Simulation summary

1. Zr2Ni3Be14 in R-3m: r²SCAN V/N 9.9 Å³ per atom
2. CeB2C in No. 166: PBE V/N 11.9 Å³ per atom; vs experiment: volume 11.85 Å³/atom (diffraction)
3. YPtIn in Pnma: r²SCAN V/N 21.8 Å³ per atom
4. RbAl(SO4)2 in P-3m1: r2SCAN0 V/N 14.2 Å³ per atom